compound & symmetry & system & experiment & functional & E$_{vac}$ − E$_{CBM}$ [eV] \\
\hline
orthorhombic TiCl$_{2}$ & Fmm2, no. 42 & 2D form, 4-layer slab & - & rev-vdW-DF2 & 3.64 \\
rhombohedral ZrHgS$_{2}$ & R$\bar{3}$m, no. 166 & (11$\bar{2}$0) facet, 5.4 Å thick layer & - & r²SCAN & 4.58 \\
hexagonal ordered Mg$_{0.5}$Zn$_{0.5}$S$_{0.5}$Se$_{0.5}$ & P6$_{3}$mc, no. 186 & (10$\bar{1}$0) facet, 6.9 Å thick layer & - & r²SCAN & 3.42 \\
tetragonal LaInOSe$_{2}$ & P4/nmm, no. 129 & (101) facet, 7.8 Å thick layer & - & PBEsol & 2.84 \\
Mg2CuInS4 & I-42m & (100) surface, 14.0 Å film & - & HSEsol & 3.60 \\
Rb2AgCl7 & C2/m & (100) surface, 10.0 Å film & - & r2SCAN+rVV10 & 5.35 \\
monoclinic Tl$_{2}$Cu$_{2}$HfS$_{4}$ & C2/m, no. 12 & (010) facet, 3.7 Å thick layer & - & LDA & 4.51 \\
rhombohedral InAl$_{4}$N$_{2}$P$_{3}$ & R3m, no. 160 & (11$\bar{2}$0) facet, 7.3 Å thick layer & - & r²SCAN & 4.08 \\
tetragonal SnS & I4/m, no. 87 & (100) facet, 11.1 Å thick layer & SnS (orthorhombic (GeS-type, Pnma)): electron affinity 3.78 eV ((100) face, photoemission plus optical absorption) & HISS & 3.72 \\
trigonal PbSnS$_{2}$ & P$\bar{3}$m1, no. 164 & (10$\bar{1}$0) facet, 8.3 Å thick layer & - & HSE06 & 3.80 \\
wurtsalt ZnZrN$_{2}$ & - & (11$\bar{2}$0) facet, 8.2 Å thick layer & - & r²SCAN & 1.98 \\
monoclinic ordered Hf$_{0.6}$Ti$_{0.4}$SSe & Cm, no. 8 & 2D form, 1 layer thick & - & optB88-vdW & 5.62 \\
TaMoSe$_{4}$ & - & 2D form & - & LDA & 5.43 \\
rhombohedral CdGaSbSe & R3m, no. 160 & (11$\bar{2}$0) facet, 6.5 Å thick layer & - & HISS+SOC & 4.02 \\
rhombohedral MgHfO$_{3}$ & R$\bar{3}$, no. 148 & (10$\bar{1}$1) facet, 13.1 Å thick layer & - & WC & 2.33 \\
trigonal ZnBi$_{2}$O$_{6}$ & P$\bar{3}$1m, no. 162 & (10$\bar{1}$1) facet, 9.7 Å thick layer & - & PBEsol+U & 7.01 \\
In2SeS & Pmn21 & sheet, 3 layers & - & TASK & 3.92 \\
tetragonal ordered Mg$_{0.5}$Hg$_{0.5}$Se & I$\bar{4}$2d, no. 122 & (110) facet, 10.6 Å thick layer & - & PBEsol & 4.42 \\
monoclinic ZrSe$_{3}$ & P2$_{1}$/m, no. 11 & 2D form, 2-layer slab & - & r2SCAN+D3(BJ) & 4.92 \\
tetragonal K$_{3}$InBr$_{4}$ & I4/mmm, no. 139 & (100) facet, 9.8 Å thick layer & - & r2SCAN+D3(BJ)-ATM & 1.78 \\
orthorhombic BaNb$_{2}$O$_{6}$ & Pbam, no. 55 & (100) facet, 6.1 Å thick layer & - & r²SCAN & 3.13 \\
orthorhombic SnGe$_{2}$ & Imma, no. 74 & (001) facet, 12.0 Å slab, dangling bonds saturated with H & - & r2SCAN+rVV10 & 3.99 \\
monoclinic CsH$_{2}$N & P2$_{1}$/m, no. 11 & (110) facet, 9.6 Å thick layer & - & HSE12s & 0.83 \\
hexagonal FrPbCO$_{3}$F & P$\bar{6}$m2, no. 187 & (11$\bar{2}$0) facet, 8.1 Å thick layer & - & r²SCAN & 1.79 \\